AlGaP2 (P-4m2) (4 + 4 superlattice) was studied in DFT (PBEsol) (remark: doubtful), where its mean electron mass equals 0.37 electron masses.
A nanosheet of VS2 (two layers, turned 180°, S over S) was studied in DFT (PBEsol), where its density of states within about 0.2 eV of the Fermi level equals 0.709 states/eV per atom, its spin polarisation near the Fermi level equals -14.94 % and its largest spin moment on one atom equals 0.487 μB.
In2AlGaP2As2 (Pm) (1 + 1 superlattice) was studied in DFT (PBE), where its density equals 4.467 g/cm³, its mean distance to the nearest neighbour equals 2.470 Å, its lattice constant a equals 7.157 Å, its lattice constant b equals 4.133 Å, its lattice constant c equals 7.167 Å and its β of the conventional cell equals 109.4 °.
Within DFT (PBE), orthorhombic ZrVRe (Imma, No. 74) is found to have a density of states within about 0.4 eV of the Fermi level of 0.670 states/eV per atom.
fcc Li was studied in DFT (PBEsol), where its volume equals 20.0 Å³ per atom. Experiment gives it a volume of 21.35 Å³/atom (diffraction).
A nanosheet of TiS2 (two layers, turned 180°, S over S) was studied in PBE+D3(BJ), where its work function equals 5.85 eV.
tetragonal Al2AsBi (P-4m2, No. 115) was studied in DFT (PBEsol), where its density equals 5.176 g/cm³, its mean distance to the nearest neighbour equals 2.560 Å, its lattice constant a equals 4.243 Å, its lattice constant c equals 6.022 Å and its mean distance from As to its 4 nearest neighbours equals 2.516 Å.
cubic CsPbBr3 (Pm-3m) was studied in HSE06@PBE (remark: doubtful: the k-mesh, or the interpolation on it, may be too coarse), where its calculated band gap equals 1.94 eV.
A sheet of InSe (two layers, turned 180°, Se over a hollow) was studied in r2SCAN meta-GGA, where its ionization potential equals 5.88 eV.
SrCo2As2 (I4/mmm) was studied in DFT (PBE), where its net moment equals 0.21 μB per atom.
Cd3SSeTe (Cm) was studied in HSE06 hybrid DFT, where its calculated band gap equals 1.28 eV.
Within PBE+D3(BJ), a nanosheet of ZrCl (two layers, parallel, Cl over Zr) (remark: doubtful) is found to have a density of states within about 0.2 eV of the Fermi level of 0.243 states/eV per atom.